First-principles data

When orthorhombic In2 P4 Sr3 (#58) is calculated with r2SCAN+rVV10, the volume is 26.6 Å³/atom.

When Rb3AuPb4 (Pmmn) is calculated with r2SCAN, the net magnetic moment is 0.00 μB/atom.

We ran r2SCAN on the (001) surface of Zr3ZnN (Cmcm) and found that its surface energy is 1.98 J/m2.

When tetragonal Ag2 Mn1 O7 V2 (#113) is calculated with r2SCAN+U, the net magnetic moment is 0.00 μB/atom.

When tetragonal Nb5 Te4 (#87) is calculated with r2SCAN, the volume is 22.2 Å³/atom. When it is measured, the volume is 21.63 Å³/atom (diffraction).

We ran HSE06 on scheelite-type AgTcO4 and found that its calculated band gap is 3.47 eV.

We ran r2SCAN on tetragonal Be1 Cd1 P4 Si2 (#82) and found that its net magnetic moment is 0.00 μB/atom.

We ran r2SCANh, of the electrons alone, at long wavelengths on orthorhombic F1 O7 Ta3 (#65) and found that its birefringence is 0.374 and its refractive index is 2.190.

We ran r2SCAN on the (110) surface of stannite CuZn2GaSe4 (I-42m) and found that its surface energy is 0.43 J/m2.

When the (112) surface of TaMo3 (Immm) is calculated with r2SCAN, the work function is 4.57 eV.

When trigonal Au1 Pd1 Tl2 (#164) is calculated with the Boltzmann equation for a metal (on r2SCAN's electron-phonon coupling, with PBEsol's spin-orbit correction), the mean free path of electrons at 300 K in r2SCAN, with any correction for spin-orbit coupling is 10.5 nm, the phonon-limited resistivity at 300 K in r2SCAN, with any correction for spin-orbit coupling is 12.61 μΩ cm, the resistivity at 300 K of a square wire 8 nm wide in r2SCAN, with any correction for spin-orbit coupling is 21.0 μΩ cm, the Drude lifetime of the electrons at 300 K is 9.7 fs, the ratio of the highest to the lowest resistivity by direction in r2SCAN, with any correction for spin-orbit coupling is 2.38 and the phonon-limited resistivity at 300 K along the best direction in r2SCAN, with any correction for spin-orbit coupling is 10.17 μΩ cm.

When cubic Ca6 O8 Ti1 (#225) is calculated with r2SCAN, the lattice thermal conductivity along a at 300 K by the Boltzmann equation in r2SCAN is 7.97 W/(m K), the lattice thermal conductivity along b at 300 K by the Boltzmann equation in r2SCAN is 7.97 W/(m K), the lattice thermal conductivity along c at 300 K by the Boltzmann equation in r2SCAN is 7.97 W/(m K), the free path beyond which half of the heat is carried at 300 K by the Boltzmann equation in r2SCAN is 55.3 nm, the mean lattice thermal conductivity with one isotope of each element at 300 K by the Boltzmann equation in r2SCAN is 8.04 W/(m K) and the share of the heat-carrying phonons' scattering that is by four-phonon collisions at 300 K by the Boltzmann equation in r2SCAN is 4.2 %.

We ran Meep, on r2SCAN on Ca2RuIrO6 (P21/c) (gap: HSE06, wavelength: 248, period: 100, width: 30, height: 150) and found that its wire-grid extinction ratio at 248 nm is 17.6 dB and its wire-grid transmittance at 248 nm is 51 %.

We ran r2SCAN+rVV10 on a (102)-oriented surface of orthorhombic Na1 Sb2 Zn1 (#59) and found that its work function is 4.51 eV.

When trigonal Hf2 N3 Sc1 (#164) is calculated with r2SCAN, the highest zone-centre line's slope with pressure is 3.67 cm⁻¹ per GPa, the highest zone-centre line's Grüneisen parameter is 1.74, the highest Raman-active line's slope with pressure is 3.67 cm⁻¹ per GPa, the least Grüneisen parameter of a zone-centre line above 50 cm⁻¹ is 1.53 and the bulk modulus under hydrostatic pressure is 255 GPa.

When Sc2BiSe (R-3m) is calculated with r2SCAN, the spin polarisation of the current, negative for the minority spin is 0.00 %, the lowest plasma frequency of any direction is 2.89 eV, the highest plasma frequency of any direction is 3.97 eV, the resistivity times mean free path is 18.3 10⁻¹⁶ Ω m², the resistivity times mean free path, along the best axis is 15.6 10⁻¹⁶ Ω m² and the resistivity times mean free path, along the worst axis is 28.3 10⁻¹⁶ Ω m².

We ran r2SCAN on double perovskite Ba2LuIrO6 and found that its bulk modulus is 158 GPa.

We ran r2SCAN on orthorhombic Ga9 Lu3 Pt2 (#71) and found that its density is 10.35 g/cm³, its energy above competing phases is 29 meV/atom, its cohesive energy is 4.25 eV/atom and its states at Fermi level is 0.26 per eV per atom.

When cubic Mg1 N4 Ti3 (#221) is calculated with linear response in r2SCAN, the electron-phonon coupling λ in r2SCAN is 0.50.

When orthorhombic Bi1 In2 Se4 (#74) is calculated with r2SCAN+rVV10, the shear modulus is 9 GPa and the Young's modulus is 26 GPa.

When cubic Na1 Pr1 Te2 (#227) is calculated with r2SCAN, the electron-phonon coupling λ with 0.05 holes per atom in r2SCAN is 0.17, the logarithmic mean energy of the phonons that couple with 0.05 holes per atom in r2SCAN is 9.2 meV, the superconducting temperature by anisotropic theory with 0.05 holes per atom in r2SCAN is 0.0 K and the superconducting temperature with 0.05 holes per atom in r2SCAN is 0.0 K.

We ran r2SCAN+rVV10 on NbAu3 (P4/mmm) and found that its shear modulus is 45 GPa and its Young's modulus is 124 GPa.

When tetragonal Al1 Ca1 Pd1 Si2 (#119) is calculated with r2SCAN, the formation energy is -0.66 eV/atom.

When a (114)-oriented surface of tetragonal Ba1 Bi2 Cd1 (#139) is calculated with r2SCAN, the surface energy is 0.50 J/m2.

We ran r2SCAN on a (100)-oriented surface of orthorhombic As1 Cu1 Na2 (#63) and found that its surface energy is 0.42 J/m2.

We ran HSEsol on orthorhombic Ag1 S1 Sb1 (#62) and found that its formation energy is -0.13 eV/atom.

We ran perturbation theory (r2SCAN) on tetragonal Ga1 Li1 S4 Zn2 (#121) and found that its electronic permittivity, as AMSET was given it is 5.0.

When a (010)-oriented surface of orthorhombic Ba5 Bi3 O11 (#38) is calculated with r2SCAN+rVV10 (remark: perhaps lowered by a distortion), the surface energy is 0.70 J/m2.

When trigonal Ag1 Ba6 Cu1 (#163) is calculated with phonons alone in r2SCAN, at 300 K, the mean free path of electrons at 300 K in r2SCAN is 3.4 nm.

We ran r2SCAN on tetragonal Cd2 Cu1 Ga1 Se4 (#121) and found that its calculated band gap is 0.54 eV.

When AgTeO3 (P21/m) is calculated with r2SCAN, the electronic permittivity by r2SCAN is 5.02.

We ran r2SCAN+rVV10 on Sc2SiTe (R-3m) and found that its bulk modulus is 74 GPa.